With DFT-r2SCAN, we obtain for TiCoAl5 in P4/mmm a volume per atom of 15 Å^3/atom.

Calculations on hexagonal BaIn$_{2}$P$_{2}$ in P6$_{3}$/mmc with DFT-r2SCAN yield a volume per atom of 28 Å^3/atom. As measured, BaIn2P2 (P21/m) has a volume of 26.92 Å³/atom (90 K, diffraction).